DFT results

When iron oxyfluoride (space group Pnma, no. 62) is calculated with r2SCAN+U, the maximum local magnetic moment is 3.86 Bohr magnetons, the volume magnetization μ0M is 0.00 T and the E(lowest non-FM order) − E(FM) is -216 meV per magnetic atom. Experimentally, FeOF (tetragonal, P42/mnm) has an ordered moment of 4.8 μB (for Fe, neutron diffraction).
We ran r2SCAN on ZrRh3Au2 (space group P-3m1) and found that its V/N is 16 Å³/atom.
We ran r2SCAN+U+rVV10 on the (111) facet of copper(I) perrhenate (space group Pnma, no. 62) and found that its surface energy per unit area is 0.5 J/m^2.
When O8Te2Zr (space group C2/m, no. 12) is calculated with r2SCAN, the V/N is 13 Å³/atom.
We ran HSE06 on gallium(III) telluride (space group C222_1, no. 20) and found that its calculated lowest direct bandgap is 1.04 eV and its calculated band gap with SOC is 0.87 eV. When Ga2Te3 (sphalerite type, F-43m) is measured, the band gap is 1.1 eV.
When GeO6Sn2 (space group Pbcn, no. 60) is calculated with HSE06, the calculated electronic band gap is 3.5 eV.
When SrPbHfGeO6 (space group F-43m) is calculated with r2SCAN, the bulk modulus B0 is 184 GPa.
When the (0001) facet of N4Si2Ti (space group P-3m1, no. 164) is calculated with r2SCAN, the VBM depth below vacuum is 6.2 eV.
When the (041) facet of B6ErHoOs (space group Pbam, no. 55) is calculated with LDA, the surface energy per unit area is 2.8 J/m^2.
When CuMg31N32NbTi7 (space group P1, no. 1) is calculated with r2SCANh, the ΔHf is -1.1 eV atom⁻¹.
We ran the study of doping limits (r2SCAN+rVV10, against HSE06's band edges) on BeGeSb2 (space group I-42d, no. 122) and found that its n-type doping limit (E_CBM − EF) is 0.01 eV and its p-type Fermi level limit above Ev is -0.41 eV.
When Ba3Ga4O9 (space group P-1, no. 2) is calculated with HSE06, the ΔHf is -2.4 eV atom⁻¹.
We ran r2SCAN+rVV10 on the point defect V(Te)× in Ag2SiTe3 (space group Imm2, no. 44) (Te-rich) and found that its energy of formation is 1.3 eV.
When Ag2GaAl2C (space group P-3) is calculated with r2SCAN, the net spin moment is 0.0 μB/atom.
When SrErPt4 (space group F-43m) is calculated with r2SCAN (remark: 4f moments left out), the net spin moment is 0.0 μB/atom.
When FeMg3Pt12 (space group P4/mmm, no. 123) is calculated with r2SCAN, the V/N is 15 Å³/atom.
When As2Hf4PdTe4 (space group P2/m, no. 10) is calculated with r2SCAN, the calculated electronic band gap is 0.0 eV.
We ran PBEsol on In2SeS2 (space group Pbcn) and found that its ΔHf is -0.5 eV atom⁻¹.
We ran PBEsol on Co3Ge2 (space group Pnma, no. 62) and found that its V/N is 12 Å³/atom.
When the (01-12) facet of C2NTi3 (space group P-3m1, no. 164) is calculated with r2SCAN, the electron work function is 3.7 eV.
When niobium-tin (space group P4/mmm, no. 123) is calculated with r2SCAN, the V/N is 19 Å³/atom. As measured, Nb3Sn (Pm-3n) has a volume of 18.49 Å³/atom (diffraction).
When the (111) facet of C15 HfW2 is calculated with PBEsol, the surface energy per unit area is 3.5 J/m^2.
We ran r2SCAN on the (110) facet of Be2Ni4Si2Ta3 (space group Immm, no. 71) (treated as non-magnetic) and found that its electron work function is 4.7 eV.
We ran r2SCAN on BaGdNi4Si4 (space group P4/mmm) and found that its bulk modulus B0 is 86 GPa.